Calculated properties

We ran r2SCAN meta-GGA on In3AgLa2 [P3m1] (P = 6 GPa) (remark: without LO-TO splitting) and found that its highest Γ-point phonon frequency is 174 cm-1.
We ran rVV10 on NiSi2 [P4/mmm] (remark: without LO-TO splitting) and found that its highest Γ-point phonon frequency is 448 cm-1.
When ordered Ba2AsCl0.5Br0.5 [P2/m] (at the lattice parameters of Sr4As2ClBr) is calculated with r2SCAN meta-GGA (remark: without LO-TO splitting), the highest Γ-point phonon frequency is 176 cm-1.
We ran DFT (PBEsol) on Pt5Mn [Cmmm] ((010) biaxial strain, ε_∥ = +2%, ε_⊥ = 0) (remark: without LO-TO splitting) and found that its highest Γ-point phonon frequency is 202 cm-1.
We ran DFT (PBEsol) on Hg5Be2Te7 [R3m] (remark: without LO-TO splitting) and found that its highest Γ-point phonon frequency is 479 cm-1.
We ran PET-OMat-S+D3(BJ) (machine-learned potential) on InAu2AsS4 [P1] (remark: without LO-TO splitting) and found that its highest Γ-point phonon frequency is 356 cm-1.
When BN [F-43m] (+2.25% shear strain between [110] and [001]) is calculated with AM05 (remark: without LO-TO splitting), the highest Γ-point phonon frequency is 1083 cm-1. In the lab, unstrained BN (zinc blende (cubic), F-43m) shows a highest zone-centre phonon of 1056 cm⁻¹ (Raman scattering).
We ran MACE-MPA-0 (machine-learned potential) on CdPbMgO2ICl [Cm] (remark: without LO-TO splitting) and found that its highest Γ-point phonon frequency is 512 cm-1.
We ran r2SCAN meta-GGA on CdZn5Te6 [P31m] (remark: without LO-TO splitting) and found that its highest Γ-point phonon frequency is 182 cm-1.
We ran r2SCAN meta-GGA on ordered Cd0.25Zn0.75Te [P-43m] (at the lattice parameters of PbZn3Te4) (remark: without LO-TO splitting) and found that its highest Γ-point phonon frequency is 153 cm-1.
When Ge-I is calculated with r2SCAN meta-GGA (remark: without LO-TO splitting), the highest Γ-point phonon frequency is 296 cm-1. In experiments on it, the highest zone-centre phonon is 300.7 cm⁻¹ (diamond, single crystal, 298 K, Raman scattering).
When InTi3B4 [Pmmm] is calculated with MACE-MPA-0 (machine-learned potential) (remark: without LO-TO splitting), the highest Γ-point phonon frequency is 837 cm-1.
When PdAuCu [I4mm] is calculated with EAM (force field) (remark: doubtful: it relaxed to a cell whose proportions differ from the given one's by over 8%; without LO-TO splitting), the highest Γ-point phonon frequency is 192 cm-1.
We ran DFT (PBEsol) on ordered In0.2Ga0.8P0.2Sb0.8 [R3m] (remark: without LO-TO splitting) and found that its highest Γ-point phonon frequency is 308 cm-1.
When CsBeP [P4/nmm] is calculated with r2SCAN meta-GGA (remark: without LO-TO splitting), the highest Γ-point phonon frequency is 554 cm-1.
When ZnAsI [Cmcm] is calculated with rVV10 (remark: without LO-TO splitting), the highest Γ-point phonon frequency is 253 cm-1.